How well do first-principles methods describe Ni2FeS4 (Fd-3m)?

### Volume
| source | value | notes |
|---|---|---|
| expt. | 15.14 Å³/atom | diffraction |
| DFT-r2SCAN | 15.99 Å³/atom | calculated |

### Density
| source | value | notes |
|---|---|---|
| expt. | 4.725 g/cm³ | violarite, spinel type, 298 K, X-ray diffraction |
| DFT-r2SCAN | 4.47 g/cm³ | calculated |